First-principles data

crystal; space group; case; method; remark; result; observed
ZrHf2C2N; P3m1; (11-20)-oriented surface, slab thickness = 8.1 Å; DFT (LDA); -; density of states within about 0.2 eV of the Fermi level 0.282 states/eV per atom; -
Sn2ZnCd3O8; Pm; neutral Sn monovacancy (V_Sn) (site 1 of 2), cell size N_atoms = 28; DFT-HSE06; -; "theoretical gap between filled and empty levels 0.741 eV; net spin moment of the cell 4 μB; largest spin moment on one atom 0.729 μB"; -
AgPd3Te; P21/m; (010)-oriented surface, slab thickness = 7.1 Å; DFT-HSE06; doubtful: it includes the strain energy of another functional's geometry; surface energy 0.82 J/m2; -
NiPt2Hf; P4/mmm; substitutional Ta on the Hf site (Ta_Hf), sublattice concentration 1/8; SOGGA; doubtful: it includes the strain energy of another functional's geometry; substitution energy 1.91 eV; -
TmSeO3Cl; Pnma; (010)-oriented surface, slab thickness = 6.9 Å; DFT-HSE06; -; magnetic moment 0.33 μB/atom; -
ZrLu2O5; -; (001) thin film, ~11 Å thick, indexed on the ordered crystal's axes, outermost Lu replaced by Sc; MS1; -; ionization potential 5.14 eV; -
CoAg; P-3m1; (10-10) surface, 4.7 Å film; DFT-r2SCAN; -; "mean distance to the nearest neighbour 2.513 Å; distance between the film's outermost nuclei 2.925 Å; shortest distance between two atoms 2.323 Å"; -
Co3Fe2; R-3m; -; DFT-PBEsol; -; magnetic moment 2.06 μB/atom; -
RhIrLa2B2N2; P-4m2; -; DFT-r2SCAN; -; formation energy -1.25 eV/atom; -
Al4Y4O11; Pm; neutral Al monovacancy (V_Al) (5-fold site), relative to the pure elements, supercell of 38 atoms; r2SCAN+D3(BJ); -; formation energy 2.83 eV; -
Ga7P4AsSb2; Cm; neutral Ga monovacancy (V_Ga) (site 2 of 7), relative to the pure elements, supercell of 28 atoms; rMS-RPBEl; doubtful: it includes the strain energy of another functional's geometry; formation energy 3.49 eV; -
GdMn2Si2; I4/mmm; (100) surface, 5.8 Å film; DFT-PBEsol; -; magnetic moment 2.21 μB/atom; -
Ta2PtS4Se2; C2/m; -; DFT (LDA); -; density of states within about 0.2 eV of the Fermi level 0.170 states/eV per atom; -
CaBa; P4/nmm; -; DFT-PBEsol; -; volume 48.9 Å³/atom; -
K3YCl6; R-3; -; PET-MAD-S 1.6+D3(BJ) (machine-learned potential); -; formation energy -2.51 eV/atom; -
In2BPAs2; Imm2; -; SevenNet-0 (machine-learned potential); doubtful: it relaxed to a cell whose proportions differ from the given one's by over 8%; lowest optical phonon at the zone centre (negative if imaginary) 35.28 cm⁻¹; -
Zn3MgS4; Pmm2; substitutional Se on the S site (Se_S) (next to 2 Mg and 2 Zn), sublattice concentration 1/16; DSH; -; "theoretical widest gap near the Fermi level 4.036 eV; theoretical gap between filled and empty levels 4.036 eV"; Zn0.75Mg0.25S (alloy, P63mc): band gap = 3.95 eV (film, 300 K, optical transmission)
TlKTe5; Cm; substitutional Hg on the Tl site (Hg_Tl), sublattice concentration 1/4; DFT-HSE06; -; substitution energy 1.13 eV; -
Al4Co5W; P4/mmm; -; DFT-PBEsol; -; "density of states within about 0.2 eV of the Fermi level 0.474 states/eV per atom; shear modulus (Hill average) 131.6 GPa; Young's modulus (Hill average) 328.2 GPa; elastic constant C11 369.4 GPa; elastic constant C12 134.9 GPa; elastic constant C13 154.4 GPa"; -
Pt2Cu3Al4; P2/m; -; SG4; -; density of states within about 0.4 eV of the Fermi level 0.359 states/eV per atom; -
AuPdTi4; P4/mmm; -; PET-OMat-S (machine-learned potential); -; "elastic constant C44 83.74 GPa; Poisson's ratio (Hill average) 0.358; longitudinal speed of sound in a polycrystal 4.762 km/s; transverse speed of sound in a polycrystal 2.236 km/s; elastic Debye temperature 293.0 K"; -
cubic V2ZrO7; Pa-3; substitutional W on the Zr site (W_Zr), sublattice concentration 1/4; DFT (LDA); doubtful; theoretical widest gap near the Fermi level 2.199 eV; undoped V2ZrO7 (Pa-3): optical gap = 2.05 eV (ceramic, 298 K, UV-vis absorption)
Zr6NO; P-31c; neutral Zr monovacancy (V_Zr), cell size N_atoms = 32; DFT-HSE06; -; density of states within about 0.4 eV of the Fermi level 0.505 states/eV per atom; -
AgLa2As2O; C2/m; -; DFT-PBEsol; -; formation energy -1.71 eV/atom; -
ScK2SbTe4; P2/m; -; PET-OMAD-S+D3(BJ) (machine-learned potential); -; bulk modulus 35 GPa; -
ZrHfSe2Te2; C2/m; -; rev-vdW-DF2; -; density of states within about 0.4 eV of the Fermi level 0.279 states/eV per atom; -
MnRaSbF; P4/nmm; (100)-oriented surface, slab thickness = 9.0 Å; SOGGA; not the ground state; work function 2.53 eV; -
alpha-Sn; -; substitutional Ru (Ru_Sn), sublattice concentration 1/32; DFT-HSE06; doubtful: it includes the strain energy of another functional's geometry; substitution energy 1.94 eV; -
TiBaAs2O8; P-3; substitutional Sn on the As site (Sn_As), sublattice concentration 1/6; DFT-PBEsol; doubtful: the cell's symmetry or starting geometry may have kept it from a lower structure; "theoretical widest gap near the Fermi level 2.724 eV; theoretical gap between filled and empty levels 0.000 eV"; -
Ni2PtFe6; C2/m; substitutional Au on the Pt site (Au_Pt), sublattice concentration 1/4; DFT-PBEsol; -; "lattice constant a 11.21 Å; lattice constant b 3.560 Å; lattice constant c 5.580 Å; mean distance from the doped site to its 12 nearest neighbours 2.584 Å; change in volume per atom 0.437 %"; -
AlIn3PAs3; Pmm2; substitutional Ga on the Al site (Ga_Al), sublattice concentration 1/4; DFT-r2SCAN; -; substitution energy 0.47 eV; -
GaMoTa2; P4/mmm; (110)-oriented surface, slab thickness = 9.4 Å; DFT-PBEsol; -; surface energy 2.18 J/m2; -